Computed values

compound	space group	system	functional	result	experiment
Mo₃NiPt₂	Cmmm	-	DFT (r2SCAN)	net magnetization 0.09 μB/atom	-
LiPt4	P63/mmc	-	DFT (r2SCAN)	enthalpy of formation 0.08 eV per atom	-
NdSI	Pca2₁	-	r2SCAN+rVV10	V/N 30.4 Å³ per atom	-
AlTaO4	I41/a	(001) surface	DFT (r2SCAN)	IP 7.74 eV	-
Zr7Mo5C12	P-62m	(11-20) surface	DFT (r2SCAN)	surface formation energy 2.53 J m-2	-
MnNiSn	Cmcm	-	DFT (r2SCAN)	maximum on-site magnetic moment 3.90 μB; saturation magnetic polarisation J_s 0.00 T; absolute value of the spin polarization at E_F 0.00 %; energetic preference for ferromagnetism over the lowest-lying alternative ordering -32 meV per magnetic atom	-
Zr₂Si₂SbTe	P4/nmm	-	DFT (r2SCAN)	net magnetization 0.00 μB/atom	-
Lu2Co(SeO4)2(TeO3)2	P-1	-	r2SCAN+U	first-stage gravimetric O₂ release capacity 0.5 %	-
Be₇HgPo₈	C2	-	DFT (r2SCAN)	net magnetization 0.00 μB/atom	-
stumpflite (PtSb)	-	-	r2SCAN-L	enthalpy of formation -0.36 eV per atom	formation enthalpy = -105 kJ/mol (298.15 K, direct synthesis calorimetry)
InSn₂S₄	Cmmm	-	DFT (r2SCAN)	V/N 24.2 Å³ per atom	-
ZrGeTe	P4/nmm	no spin	DFT (r2SCAN)	V/N 23.9 Å³ per atom	ZrGeTe (P4/nmm): volume = 21.42 Å³/atom (diffraction)